{"compound": "mercury(II) molybdate", "space_group": "P2/c, No. 13", "method": "B3PW91", "computed band gap E_g [eV]": 3.3}
{"compound": "B4Al3NAs6", "space_group": "R3m", "method": "PET-OMat-S (machine-learned potential)", "cell volume per atom [Å³ per atom]": 17}
{"compound": "YZrGe", "space_group": "P4/nmm, No. 129", "method": "optB88-vdW", "remark": "doubtful: it includes the strain energy of another functional's geometry", "ΔH_f [eV/atom]": -0.7}
{"compound": "Ca3CoC4", "space_group": "C2/m, No. 12", "method": "HSE06 hybrid DFT", "DOS within ~0.2 eV of E_F [states/eV per atom]": 0.208}
{"compound": "UCu2Si2", "space_group": "P4/nmm, No. 129", "system": "+2% equibiaxial strain in (100)", "observed": "unstrained UCu2Si2 (I4/mmm): ordered moment = 2 μB (for U, neutron powder diffraction)", "method": "HSE06 hybrid DFT", "DOS within ~0.2 eV of E_F [states/eV per atom]": 0.225, "spin polarization P close to the Fermi level [%]": 20.77, "largest local magnetic moment (spin contribution) [μ_B]": 2.017}
{"compound": "PbRuO3", "space_group": "P21/m", "system": "at 6 GPa", "method": "r2SCAN+D3(BJ)", "remark": "doubtful", "effective mass of electrons [m_0]": 2.66}
{"compound": "H-type La2Si2O7", "space_group": "P-1", "system": "-1.6% uniaxial strain along [010]", "method": "DFT (PBEsol)", "remark": "without LO-TO splitting", "ω_max(Γ) [cm-1]": 1010}
{"compound": "NiTiSb2O8", "space_group": "Cmmm, No. 65", "method": "SevenNet-0 (machine-learned potential)", "modulus of rigidity (Hill average) [GPa]": 81.67, "VRH Young's modulus [GPa]": 210.7, "Poisson's ratio (Hill)": 0.290, "polycrystalline longitudinal sound velocity [km/s]": 6.899, "v_t (polycrystal) [km/s]": 3.754, "elastic-constant Debye temperature T_D [K]": 553.7}
{"compound": "ScAlO3", "space_group": "R-3c", "method": "MACE-MPA-0+D3(BJ) (machine-learned potential)", "remark": "doubtful: the cell is unstable against strain in DFT", "single-crystal elastic constant C11 [GPa]": 197.3, "single-crystal elastic constant C12 [GPa]": 393.9, "single-crystal elastic constant C13 [GPa]": 95.40, "single-crystal elastic constant C33 [GPa]": 302.5, "single-crystal elastic constant C44 [GPa]": 94.17}
{"compound": "W7Co6", "space_group": "R-3m, No. 166", "system": "-2.4% equibiaxial strain in (10-10)", "method": "HSE06 hybrid DFT", "computed band gap E_g [eV]": 0.0}
{"compound": "C8H7BrO2", "space_group": "P-1, No. 2", "method": "rVV10", "remark": "doubtful: the cell isn't fully relaxed", "hole effective mass (harmonic mean over directions) [m_0]": 2.942}
{"compound": "PbHg3S4", "space_group": "P-43m", "method": "rSCAN", "hole effective mass (harmonic mean over directions) [m_0]": 1.402}
{"compound": "C14H8Se2", "space_group": "Pbca, No. 61", "method": "HISS", "computed smallest direct gap [eV]": 3.625, "hole effective mass (harmonic mean over directions) [m_0]": 1.609}
{"compound": "Nb5Te2", "space_group": "I4/mmm, No. 139", "method": "r2SCAN meta-GGA", "DOS within ~0.2 eV of E_F [states/eV per atom]": 0.796}
{"compound": "magnesium orthostannate", "space_group": "C2/m, No. 12", "system": "[100] axis strained by +1.5%, remaining dimensions unchanged", "method": "DFT-LDA", "effective mass of electrons [m_0]": 0.29}
{"compound": "C18H8N4Te2", "space_group": "C2/m, No. 12", "method": "rVV10", "cell volume per atom [Å³ per atom]": 11}